Calculated properties

Task: estimate the r²SCAN+D3(BJ) result for a neutral Sn-on-Se antisite (next to 1 Sn and 2 Te) in a sheet of Sn2TeSe6 (27-atom cell) (remark: doubtful).
Answer: ionization potential (IP) 5.75 eV

Task: estimate the DFT (PBEsol) result for a (010)-oriented surface of In2Al2PSb3 (Cm) (8.7 Å film).
Answer: ionization potential (IP) 4.94 eV

Q: What does N12 give for a nanosheet of ZrS2 (R-3m) (2 layers)?
A: The ionization potential (IP) is 6.35 eV.
As measured, ZrS2 (P-3m1) has an ionisation energy of 6.9 eV (single crystal, (001) face, photoemission threshold).

Q: What does HSE06 hybrid DFT give for the (001) surface of Cr4SnS8 (F-43m) (15.0 Å film)?
A: The ionization potential (IP) is 6.13 eV.

Task: estimate the vdW-DF-cx result for a nanosheet of CrAlSe3 (Cmc21) (2 layers).
Answer: ionization potential (IP) 5.78 eV

Q: What does HSE06 hybrid DFT give for a (100)-oriented surface of Zr2N2O (C2/m) (15.6 Å film)?
A: The ionization potential (IP) is 4.31 eV.

Task: estimate the DFT-LDA result for the (11-20) surface of ZnInPS (R3m) (16.0 Å film).
Answer: ionization potential (IP) 5.52 eV

Task: estimate the HSE06 hybrid DFT result for a nanosheet of Hf2TiSe6.
Answer: ionization potential (IP) 5.96 eV

Task: estimate the DFT (PBEsol) result for a nanosheet of HfS2.
Answer: ionization potential (IP) 6.29 eV

Q: What does TASK give for a nanosheet of Sb6Se4Te5 (C2/m) (1 layer)?
A: The ionization potential (IP) is 4.92 eV.

Task: estimate the optPBE-vdW result for a (010)-oriented surface of Nb2Te3 (P21/m) (5.4 Å film).
Answer: ionization potential (IP) 4.94 eV

Task: estimate the MGGAC result for a sheet of Sb2SeTe2 (P-1) (1 layer).
Answer: ionization potential (IP) 5.40 eV

Task: estimate the HSE06 hybrid DFT result for a (110)-oriented surface of ordered Mg0.2Cd0.8O (I4/mmm) (9.3 Å film).
Answer: ionization potential (IP) 5.26 eV

Task: estimate the HISS result for a (101)-oriented surface of Tl2MnCl2Br4 (I4/mmm) (5.7 Å film).
Answer: ionization potential (IP) 7.69 eV

Task: estimate the HISS result for a (100)-oriented surface of ordered Mg0.75Zn0.25O (Imm2) (7.0 Å film).
Answer: ionization potential (IP) 6.59 eV

Task: estimate the DFT (PBEsol) result for the (100) surface of PdAgO2 (C2/m) (17.2 Å film).
Answer: ionization potential (IP) 4.37 eV

Q: What does DFT-LDA give for the (100) surface of Cd4ZnS4Te (Imm2) (8.3 Å film)?
A: The ionization potential (IP) is 5.32 eV.

Q: What does r2SCAN meta-GGA give for a (11-20)-oriented surface of ordered CdS0.5Se0.5 (P3m1) (4.2 Å film)?
A: The ionization potential (IP) is 6.28 eV.

Q: What does HSE06 hybrid DFT give for a (010)-oriented surface of Rb2AuCuTe2 (C2/m) (8.1 Å film)?
A: The ionization potential (IP) is 3.67 eV.

Q: What does r2SCAN meta-GGA give for a (11-20)-oriented surface of CsYbS2 (R-3m) (7.9 Å film) (remark: 4f levels left out)?
A: The ionization potential (IP) is 4.42 eV.

Task: estimate the vdW-DF3-opt1 result for the (101) surface of HfGeO4 (I41/a) (8.8 Å film).
Answer: ionization potential (IP) 6.35 eV

Q: What does HISS give for the (001) surface of Ca3TaN3 (Cmcm) (5.1 Å film)?
A: The ionization potential (IP) is 3.51 eV.

Task: estimate the HISS result for a (101)-oriented surface of Cu2ZrF8 (I422) (14.1 Å film).
Answer: ionization potential (IP) 11.35 eV

Task: estimate the HSE06 hybrid DFT result for a (001)-oriented surface of TlAt (Fm-3m) (7.0 Å film) (remark: doubtful: the k-points may have missed a band edge, or a crossing of bands).
Answer: ionization potential (IP) 5.57 eV

Q: What does r2SCAN meta-GGA give for a (110)-oriented surface of AcOH (F-43m) (10.3 Å film)?
A: The ionization potential (IP) is 4.25 eV.

Q: What does HSE06 hybrid DFT give for a (001)-oriented surface of Na3Ca2BiO6 (Fddd) (10.0 Å film)?
A: The ionization potential (IP) is 5.07 eV.

Task: estimate the mBEEF result for a (110)-oriented surface of ordered HgSe0.5Te0.5 (Pmn21) (12.0 Å film) (remark: doubtful: the cells may differ in a second way, such as a distortion that only some of them made, so their differences needn't come from the stated change).
Answer: ionization potential (IP) 5.81 eV

Q: What does HSE06 hybrid DFT give for a (001)-oriented surface of SrSnF6 (Fm-3m) (17.5 Å film)?
A: The ionization potential (IP) is 10.72 eV.

Task: estimate the optB88-vdW result for a (001)-oriented surface of SrAg2GeS4 (I222) (7.6 Å film).
Answer: ionization potential (IP) 5.69 eV

Task: estimate the DFT (PBEsol) result for a (010)-oriented surface of Mg2Zn3S4Se (Imm2) (7.8 Å film).
Answer: ionization potential (IP) 5.99 eV

Task: estimate the HSE06 hybrid DFT result for the (010) surface of Zr2NiS4 (Cm) (3.6 Å film).
Answer: ionization potential (IP) 5.86 eV

Q: What does HSE06 hybrid DFT give for a sheet of SiSb2Te4 (R-3m) (2 layers)?
A: The ionization potential (IP) is 4.70 eV.